First-principles data

| compound | space group | case | experimental value | functional | remark | VBM depth below vacuum [eV] |
|---|---|---|---|---|---|---|
| cubic F2Sr (111) | - | thickness t = 13.3 Å | F2Sr (Fm-3m): ionisation energy = 10.96 eV (printed as work function, counted from valence band top) | PBE | - | 7.7 |
| BaBiClSr (110) | P4/mmm | thickness t = 9.9 Å | - | HSE06 | - | 3.5 |
| ordered In0.5Ga0.5Se | R3m | two-dimensional crystal, layer number N = 1 | - | PBE+D3(BJ) | doubtful | 6.0 |
| WMoSeTe3 | C2/m | sheet, 1 layer | - | HSE06@PBE | doubtful | 5.1 |
| HfSSe | P21/m | two-dimensional crystal, 2 layers thick | - | rev-vdW-DF2 | - | 6.1 |
| vacancy-ordered double perovskite Cs2PtBr6 | Fm-3m | (110) surface, 7.8 Å film | - | r2SCAN | - | 6.7 |
| O4SeZn (001) | P2/c | thickness t = 9.6 Å | - | WC | doubtful: the cells may differ in a second way, such as a distortion that only some of them made, so their differences needn't come from the stated change | 8.2 |
| Al2N3Y (110) | Cmc21 | thickness t = 5.0 Å | - | PBE | - | 3.4 |
| Sb2SnTe4 | - | Bi_Sb center in a sheet, on 1 of 8 sublattice sites | - | r2SCAN | - | 5.0 |
| scheelite-type CaF4Zn (001) | - | thickness t = 5.5 Å | - | HSE06@PBE | - | 10.2 |
| N2ScY (100) | P4/nmm | thickness t = 6.7 Å | - | r2SCAN | - | 3.2 |
| Al2As3Ga (010) | Imm2 | thickness t = 6.0 Å | - | r2SCAN | - | 5.4 |
| Al2CTe | R3m | (11-20) surface, 9.1 Å film | - | PBE+D3(BJ) | - | 4.4 |
| CeO3Sr (11-20) | P3m1 | thickness t = 5.7 Å | - | HSE06 | - | 5.1 |
| Al2NP (11-20) | P3m1 | thickness t = 5.2 Å | - | LDA | - | 5.5 |
| chalcopyrite As2BeSn (110) | - | thickness t = 7.9 Å | - | PBEsol+D3(BJ) | - | 5.0 |
| B2NP | R3m | (11-20) surface, 5.8 Å film | - | vdW-DF2 | - | 5.7 |
| AlB2P2Sb (11-20) | P3m1 | thickness t = 7.2 Å | - | rSCAN | - | 5.1 |
| Br3CsSr (001) | Pnma | thickness t = 4.0 Å | - | WC | - | 5.7 |
| ordered SnS1.5Se0.5 | Pm | two-dimensional crystal, 3 layers thick | - | PBE+D3(BJ) | doubtful | 6.0 |
| AgGaSeTe | P3m1 | (11-20) surface, 9.6 Å film | - | PBEsol | - | 5.3 |
| rhombohedral BiI3 | - | two-dimensional crystal, 2 layers thick | BiI3 (R-3): ionisation energy = 6.3 eV (film, ultraviolet photoelectron spectroscopy) | revTPSS | - | 6.5 |
| Al3AsP2 (11-20) | P3m1 | thickness t = 7.9 Å | - | RPBE+D3 | - | 5.5 |
| β-N4Si3 (0001) | - | thickness t = 5.8 Å | - | PW91 | - | 6.2 |
| Ga2O3 | - | thin (100)-oriented layer, thickness ≈ 12 Å, Al substituted for the outermost Ga | - | PBEsol+D3(BJ) | - | 6.8 |
| AsIn (001) | Pa-3 | thickness t = 11.1 Å | AsIn (F-43m): ionisation energy = 5.42 eV | HSE06 | - | 5.1 |
| GaIn2Sb3 (100) | Imm2 | thickness t = 6.8 Å | - | AM05 | - | 4.5 |
| GeSiO4 | P21/c | (010) surface, 4.4 Å film | - | revPBE+D3 | - | 8.3 |
| GaInTe5 (100) | I-4 | thickness t = 4.0 Å | - | PBE | - | 4.4 |
| rhombohedral AlLaO3 (11-20) | R-3c | thickness t = 10.7 Å | - | PBE+D3(BJ) | - | 6.2 |
| ordered Cd0.5Hg0.5S (11-20) | P3m1 | thickness t = 8.3 Å | - | vdW-DF-cx | - | 6.0 |
| As3GaIn2 (11-20) | P3m1 | thickness t = 6.4 Å | - | r2SCAN | - | 5.2 |